Simulation summary

Calculations on SrCoF6 (R-3m) with PBE+U yield an E_f of -2.8 eV per atom.

Calculations on manganese iron vanadium telluride (MnFeVTe3) (R3m) with r2SCAN yield an E_f of -0.3 eV per atom.

With r2SCAN+rVV10, we obtain for (SOCl2)2(Cl2) (P-1) an E_f of -0.6 eV per atom.

With r2SCAN+rVV10, we obtain for Cs2OsO4Br2 (R3m) an E_f of -1.4 eV per atom.

Calculations on Chevrel-phase SrMo6S8 with r2SCAN yield an E_f of -1.1 eV per atom.

Calculations on Mn2SCl2 (P-3m1) with r2SCAN+rVV10 yield an E_f of -1.4 eV per atom.

Calculations on NiGeSe (Pca21) with PBE yield an E_f of -0.3 eV per atom.

With PBEsol, we obtain for titanium tantalum nitride (Ti3Ta2N6) (I-4m2) an E_f of -1.6 eV per atom.

Calculations on NiB2O4 (P6122) with r2SCAN+U yield an E_f of -2.2 eV per atom.

With PBEsol, we obtain for B2 TaRu an E_f of -0.3 eV per atom.

Calculations on NpSeS (Cmcm) with r2SCAN yield an E_f of -1.8 eV per atom.

Calculations on Na2SrSn (F-43m) with r2SCAN yield an E_f of -0.4 eV per atom.

With r2SCAN, we obtain for strontium lanthanum ruthenium oxide (SrLaRuO4) (I4mm) an E_f of -2.6 eV per atom.

Calculations on barium indium oxide (Ima2) with r2SCAN yield an E_f of -2.3 eV per atom.

With r2SCAN+rVV10, we obtain for AgSbBr4 (I-4m2) an E_f of -0.5 eV per atom.

Calculations on intermetallic Mg5Au5Sn7 (P3m1) with r2SCAN yield an E_f of -0.4 eV per atom.

Calculations on cobalt manganese vanadium oxide (CoMnVO4) (Cm) with r2SCAN+U yield an E_f of -2.0 eV per atom.

Calculations on Ni2Sc3B2N3 (I4/mmm) with r2SCAN yield an E_f of -1.4 eV per atom.

With r2SCAN+rVV10, we obtain for cesium rubidium beryllium oxide (CsRbBe2O3) (C2/m) an E_f of -2.3 eV per atom.

Calculations on cubic double perovskite strontium chromium rhenium oxide with r2SCAN yield an E_f of -2.6 eV per atom.

Calculations on Ti5Sn2S12 (P2/m) with r2SCAN+rVV10 yield an E_f of -1.3 eV per atom.

Calculations on BaCuSbSe3 (Cmcm) with r2SCAN+rVV10 yield an E_f of -1.0 eV per atom.

With r2SCAN, we obtain for lutetium silver silicide (LuAgSi) (P-62m) an E_f of -0.6 eV per atom.

With HSE06+D3, we obtain for sodium tin trifluoride (R3c) an E_f of -2.5 eV per atom.

With r2SCAN+U+rVV10, we obtain for Fe3(HPO4)(H2PO4)(OH)6 (Cm) an E_f of -1.6 eV per atom.

With r2SCANh, we obtain for lithium thallium oxide (Li5TlO4) (I-42m) an E_f of -1.7 eV per atom.

With PBE+U, we obtain for cesium cobalt iron oxide (Cs3CoFeO5) (Pm) an E_f of -1.5 eV per atom.

Calculations on intermetallic IrGa3 (Pm-3n) with PBE yield an E_f of -0.3 eV per atom. In the lab, IrGa3 (P42/mnm) shows a formation enthalpy of -165 kJ/mol, or -0.427 eV/atom (298 K, direct synthesis calorimetry).

Calculations on V5Si3B (P63/mcm) with PBE yield an E_f of -0.6 eV per atom.

With HSEsol, we obtain for Cu2CdSiS4 (I-42m) an E_f of -0.7 eV per atom.

With r2SCAN+rVV10, we obtain for KTa2Se6 (Immm) an E_f of -0.8 eV per atom.

With r2SCAN+rVV10, we obtain for ordered CsTe0.5Se0.5 (Imm2) an E_f of -1.1 eV per atom.